DFT results

When barium strontium zirconium oxide (BaSr3Zr4O12) in P-42m, #111 (+1% biaxial strain in the (001) plane) is calculated with HSE06, the computed smallest direct gap is 5.095 eV. When C8H7NO2 in P21, #4 is calculated with CAM-B3LYP, the computed smallest direct gap is 6.223 eV. We ran LDA on intermetallic Sr2HgSn in P4/mmm, #123 (P4/mmm order with 67% unlike pairs) (remark: doubtful: it includes the strain energy of another functional's geometry) and found that its energy relative to the Fm-3m order is 61.28 meV/atom. We ran PBEsol on TiCo2NiSi5 in P3m1 (-0.8% uniaxial strain along [11-20]) and found that its density of states within about 0.2 eV of the Fermi level is 0.439 states/eV per atom, its energy relative to the unstrained cell is 0.492 meV/atom and its uniaxial stress, positive in tension is -1.526 GPa. When LaLu2O4 in Cmcm is calculated with rVV10 (remark: doubtful: it includes the strain energy of another functional's geometry), the energy of formation is -3.46 eV/atom. We ran PET-OMat-S (machine-learned potential) on potassium manganese bromide (KMnBr6) in R-3, #148 and found that its elastic constant C11 is 9.96 GPa, its elastic constant C12 is 7.46 GPa, its elastic constant C13 is 8.06 GPa, its elastic constant C33 is 20.62 GPa and its elastic constant C44 is -3.27 GPa. When FePt3Cd2 in P4/mmm is calculated with WC, the computed band gap is 0.00 eV. When indium aluminum chloride (InAlCl6) in C2, #5 is calculated with HSE06+D3, the computed band gap is 5.31 eV. When SiNH6F in R3m (at 1 GPa) is calculated with LDA, the computed smallest direct gap is 4.724 eV. When intermetallic Co3PtNi2 in P2/m, #10 (+2.25% uniaxial strain along [010]) is calculated with HSE06, the net moment is 1.36 μB/atom. When intermetallic Ag9Cu in Pmmm, #47 is calculated with EAM (force field) (remark: doubtful: it relaxed to a cell whose proportions differ from the given one's by over 8%), the shear modulus (Hill average) is 32.08 GPa, the Young's modulus (Hill average) is 87.62 GPa, the Poisson's ratio (Hill average) is 0.366, the longitudinal speed of sound in a polycrystal is 3.837 km/s, the transverse speed of sound in a polycrystal is 1.765 km/s and the elastic Debye temperature is 231.7 K. We ran PET-MAD-S 1.6 (machine-learned potential) on palladium aluminum silicide (Pd2AlSi) in P21/c, #14 and found that its lowest optical phonon at the zone centre (negative if imaginary) is 101.8 cm⁻¹. When intermetallic Ru3Ir2Co2 in R-3m, #166 is calculated with optB86b-vdW, the density of states within about 0.2 eV of the Fermi level is 1.233 states/eV per atom, the spin polarisation near the Fermi level is -13.40 % and the largest spin moment on one atom is 1.403 μB. When intermetallic TiMnCoGa in F-43m, #216 is calculated with PBEsol+SOC, the density of states within about 0.2 eV of the Fermi level is 1.069 states/eV per atom, the largest spin moment on one atom is 0.914 μB and the largest orbital moment on one atom, in size is 0.046 μB. When wolframite-type NiMoO4 in P2/c (at 20 GPa) is calculated with PBEsol+SOC, the largest spin moment on one atom is 1.454 μB and the largest orbital moment on one atom, in size is 0.131 μB. As measured, NiMoO4 (C2/m) at ambient pressure has an ordered moment of 1.62 μB (for Ni, 1.5 K, neutron powder diffraction). We ran PBEsol on Bi2Ag2Ba2Se3S3 in Pm, #6 and found that its mean electron mass is 0.32 m_e.